Calculations on CaPdAg<sub>4</sub> (F-43m, no. 216) with r²SCAN yield a lowest optical phonon frequency at Γ (imaginary shown as negative) of 36.29 cm^-1.
With r²SCAN+rVV10, we obtain for triclinic Ba₂LaRuO₆ (P1̄, triclinic) (remark: not the ground state) a largest single-site spin moment (m<sub>max</sub>) of 1.812 Bohr magnetons. As measured, Ba2LaRuO6 (P-1) has an ordered moment of 1.96 μB (powder, for Ru, neutron diffraction).